With r²SCAN, we obtain for a (100)-oriented surface of SnPd5 (Cmmm, No. 65) (8.0 Å thick layer) a work function of 4.8 eV.
Calculations on a (010)-oriented surface of PtNbSi (Pnma, No. 62) (3.8 Å thick layer) with HSE yield a work function of 4.5 eV.
With r²SCAN, we obtain for a (11-20)-oriented surface of WC-type tantalum nitride (8.8 Å thick layer) a work function of 4.6 eV. In experiments on TaN (phase not stated), the work function is 4.3 eV (film, approximate, gate metal).
With r2SCAN+rVV10, we obtain for a (010)-oriented surface of Sn2Ni3Sb2 (Cm, No. 8) (10.1 Å thick layer) a work function of 4.7 eV.
With HSE, we obtain for a (11-20)-oriented surface of diyttrium carbide (P-3m1, No. 164) (5.3 Å thick layer) a work function of 2.9 eV. In experiments on Y2C (R-3m), the work function is 2.9 eV (polycrystal, photoelectron spectroscopy).
Calculations on a (100)-oriented surface of Ni2CoVSi5 (Imm2, No. 44) (7.6 Å thick layer) with GGA-PBEsol yield a work function of 4.8 eV.
With DFT-LDA, we obtain for a (110)-oriented surface of Bi2Ni (Pa-3, No. 205) (6.9 Å thick layer) a work function of 4.4 eV.
Calculations on a 2D sheet of SnGeIn4Te8 (C2/m, No. 12) (1 monolayer) with optB88-vdW yield a work function of 5.2 eV.
With r²SCAN, we obtain for a (100)-oriented surface of MoWVGe6 (Fmm2, No. 42) (9.3 Å thick layer) a work function of 4.3 eV.
Calculations on the (10-10) surface of Zn2Al7 (P-31m) (4.2 Å film) with r²SCAN yield a work function of 4.4 eV.
With r²SCAN, we obtain for the (100) surface of Nb2PdSi2 (P4/mbm) (15.9 Å film) a work function of 3.8 eV.
With DFT-LDA, we obtain for a (100)-oriented surface of NiIr2Ca2 (Immm, No. 71) (10.8 Å thick layer) a work function of 3.6 eV.
Calculations on the (100) surface of SrCaSi4 (I-4m2) (8.6 Å film) with GGA-PBEsol yield a work function of 3.3 eV.
With GGA-PBEsol, we obtain for a (100)-oriented surface of CoScH3 (Cmcm, No. 63) (5.2 Å thick layer) a work function of 3.5 eV.
With HSE, we obtain for a (10-10) film of Ni6Zn2Ge (about 12 Å thick (on the ordered crystal's own axes), with Pd for the outermost Ni) a work function of 4.7 eV.
With DFT-LDA, we obtain for a (001) slab of IrGeSe (~14 Å thick, indexed on the ordered crystal's axes) a work function of 5.0 eV.
With r2SCAN+SOC, we obtain for a (110)-oriented surface of W2VGeSi5 (I4mm, No. 107) (6.8 Å thick layer) a work function of 4.3 eV.
Calculations on the (110) surface of TaCoAl2 (P4/mmm) (12.0 Å film) with DFT-LDA yield a work function of 4.5 eV.
With r²SCAN, we obtain for a (001)-oriented surface of In2RhMg (Cmcm, No. 63) (4.2 Å thick layer) a work function of 3.7 eV.
Calculations on a (10-10) slab of ZnRhY (approximately 12 Å thick, indexed in the ordered unit cell, with Pd on the outermost Rh sites) with HSE yield a work function of 3.1 eV.
Calculations on a (100)-oriented surface of InAuPd4 (C2/m, No. 12) (12.6 Å thick layer) with r²SCAN yield a work function of 4.5 eV.
Calculations on a (11-20)-oriented surface of Cu6TaTi2 (P6/mmm, No. 191) (10.9 Å thick layer) with DFT-LDA yield a work function of 4.8 eV.
With GGA-PBEsol, we obtain for a (010)-oriented surface of Ga3Co2La3 (C2/m, No. 12) (4.4 Å thick layer) a work function of 2.8 eV.
Calculations on the (110) surface of ZrCu2Ga (Fm-3m) (8.7 Å film) with HISS yield a work function of 4.5 eV.
Calculations on a (100) slab of NiScC2 (slab thickness of about 8 Å) with GGA-PBEsol yield a work function of 3.8 eV.
Calculations on a (100) slab of SnTi5 (thickness ≈ 8 Å, Zr substituted for the outermost Ti) with GGA-PBEsol yield a work function of 4.1 eV.
Calculations on a (11-20)-oriented surface of Nb2CN (P-6m2, No. 187) (4.5 Å thick layer) with HSE yield a work function of 4.0 eV.
With GGA-PBEsol, we obtain for a (110) slab of CuGeP2 (approximately 8 Å thick, indexed in the ordered unit cell, with Sb on the outermost P sites) a work function of 4.8 eV.
With r²SCAN, we obtain for a (10-11)-oriented surface of Sn4Ti6Hf (R-3m, No. 166) (14.3 Å thick layer) a work function of 3.8 eV.
Calculations on a sheet of NiI3 (R-3) (2 layers) with HSE06+D3(BJ) yield a work function of 6.2 eV.
With PBEsol+D3(BJ), we obtain for a (0001)-oriented surface of GaMg2 (P63/mmc, No. 194) (14.4 Å thick layer) a work function of 3.9 eV.
With HSE, we obtain for a (001)-oriented surface of PtScMg (Pnma, No. 62) (8.3 Å thick layer) a work function of 3.3 eV.